DFT results

## monoclinic KRb2Ge3Cl9 in P2_1/m
DFT-HSE06 results
calculated E_g (direct): 4.58 eV

## hexagonal TaCaN2 in P6_3/mmc
DFT-r2SCAN results
formation energy per atom: -1.38 eV/atom
lab value: TaCaN2 (R-3m): formation enthalpy = -643.7 kJ/mol (powder, high-temperature oxide melt drop solution calorimetry)

## ZrS in I41md
DFT-r2SCAN results
calculated energy band gap: 0.17 eV
lab value: ZrS (NaCl type, Fm-3m): band gap = 0 eV (a metal, no gap)

## cubic PdTl2Cl6 in Fm-3m
r2SCAN+rVV10 results
density: 5.35 g/cm³
energy relative to competing phases: -42 meV atom⁻¹
E_coh: 2.87 eV/atom

## tetragonal AcHO in P4/nmm
DFT-r2SCAN results
formation energy per atom: -2.36 eV/atom

## tetragonal ordered Cd0.5Zn0.5GeAs2 in I-4, start: r²SCAN
GW (G₀W₀@r2SCAN) results
calculated energy band gap: 0.62 eV

## In2SeS in Pmma
r2SCAN+rVV10 results
m*_DOS,e: 0.47 m_0
m*_e along the lightest axis: 0.12 m_0
electron effective mass in the heaviest direction: 0.97 m_0
energy separation to the next conduction band at the CBM: 0.82 eV
density of states effective mass of holes m_dh: 0.56 m_0
m_h* along the lightest direction: 0.25 m_0

## triclinic Ba3Tl2I8 in P1
r2SCAN+rVV10 results
calculated E_g (direct): 3.63 eV

## monoclinic Sr2MgB2O6 in C2/m
DFT-HSE06 results
calculated energy band gap: 6.52 eV
lab value: optical gap = 7.21 eV (single crystal, UV cut-off edge in transmission)

## TlSbS2 in R-3m
r2SCAN+rVV10 results
volume: 25.5 A^3/atom
lab value: TlSbS2 (P-1): volume = 26.66 Å³/atom (diffraction)

## tetragonal ordered MgAuIn0.5Ga0.5 in P-4m2
r2SCAN, for the best-conducting or the mean polarisation results
lowest plasmon energy ħω_p (highest-conductivity or averaged polarization): 2.86 eV

## triclinic Ga2BaGeSe6 in P1
DFT-HSE06 results
calculated E_g (direct): 2.86 eV
lab value: Ga2BaGeSe6 (R3): band gap = 2.81 eV

## orthorhombic GaPd2 in Pnma
DFT-PBEsol results
mean linear thermal expansion coefficient at room temperature (full QHA, PBEsol): 13.2 ×10⁻⁶ K⁻¹
PBEsol percentage of the other modes' thermal expansion cancelled at room temperature by phonons that stiffen on expansion: 0.0 %

## trigonal ZrAg2Br6 in P-31m
DD-r2SCANH with spin-orbit coupling results
DD-r2SCANH minimum direct gap minus fundamental gap: 0.22 eV

## hexagonal CdAuYb in P-62m
PET-OMat, quasi-harmonic to first order (on a structure that the potential relaxed and DFT didn't) results
lattice thermal expansion coefficient (1/a)(da/dT) at room temperature with an ML potential: 18.2 ×10⁻⁶ K⁻¹
α_b (300 K, MLIP): 18.2 ×10⁻⁶ K⁻¹
coefficient of linear thermal expansion parallel to c at room temperature (machine learning force field): 3.3 ×10⁻⁶ K⁻¹

## orthorhombic Cd3I5Br in Pmmn
r2SCAN+rVV10 results
formation energy per atom: -0.69 eV/atom

## tetragonal Zn2CsSb2 in I4/mmm
DFT-PBEsol results
resistivity of a square wire of width 8 nm at room temperature: 38.2 μΩ cm

## orthorhombic BiLuLaO2 in Imma
r2SCAN+rVV10 results
density: 8.74 g/cm³
energy relative to competing phases: 21 meV atom⁻¹
E_coh: 6.35 eV/atom
density of states at the Fermi level: 0.07 per eV per atom

## orthorhombic AlAsO4 in Cmmm, compare: structure
PBEsol against the same structure results
ΔE (PBEsol) with respect to the trial's reported lower-lying structure: -38 meV atom⁻¹

## rhombohedral SrHf4P6O24 in R-3
DFT-r2SCAN results
net magnetization: 0.00 μB per atom

## YbCu2Ge2 in I4/mmm
r2SCAN+U results
ΔE(2+ → 3+): 0.24 eV per ion
relative volume decrease for the 2+ → 3+ valence transition: 4.3 %

## K2Ba13S14 in I4/m
DFT-r2SCAN results
net magnetization: 0.00 μB per atom

## trigonal MoLuSrH7 in P3m1
DFT-r2SCAN results
net magnetization: 0.00 μB per atom

## hexagonal InPdZr in P-62m
r2SCAN+rVV10 results
calculated energy band gap: 0.00 eV

## rhombohedral Ca3Sb2I6 in R-3m
optB86b-vdW results
net magnetization: 0.00 μB per atom

## orthorhombic GaLa3O6 in Cmc2_1
r2SCAN, averaged at 300 K results
average hole effective mass: 4.65 m_0

## 1T-RhTe2 in P-3m1
r2SCAN, from the optical spectrum results
free-carrier plasma energy: 4.98 eV

## NaCu2S2 in P-3m1
DFT-r2SCAN results
density: 4.17 g/cm³
density of states at the Fermi level: 0.66 per eV per atom

## orthorhombic PbCsSb in Imm2
DFT-HSE06 results
calculated energy band gap: 0.90 eV

## trigonal Ta2SiNS4 in P-3m1
r2SCAN+rVV10 results
net magnetization: 0.00 μB per atom

## monoclinic PbLi3I5 in Cm
r2SCAN+rVV10 results
effective hole mass m_h* along the direction of largest mass: 1.48 m_0
VB1–VB2 splitting at the VBM: 0.59 eV
minimum interband spacing to the next-higher band over near-edge electron states: 0.88 eV
minimum energy spacing between the highest and second-highest valence bands near the band edge: 0.44 eV
limited electron DOS mass: 1.11 m_0

## PtCu4Al2 in R-3m
r2SCAN, from the optical spectrum results
free-carrier plasma energy: 7.78 eV